Simulation summary

crystal, symmetry, case, method, result, experiment
Ba2ZrS4, I4/mmm, on the r2SCAN+rVV10 structure, QSGW with the vertex, calculated lowest direct bandgap 2.03 eV, -
orthorhombic I, -, on the r2SCAN+rVV10 structure, LAK, calculated lowest direct bandgap 1.56 eV, band gap 1.3 eV
orthorhombic PbBiO₂Cl, #63, on the r2SCAN structure, r2SCAN0, calculated band gap Eg 4.08 eV, "optical gap 2.45 eV (at an unstated temperature, by diffuse reflectance, on a powder)"
A15 V3Si, Pm-3n, -, rVV10, E_f -0.40 eV atom⁻¹, formation enthalpy -150.62 kJ/mol (298 K)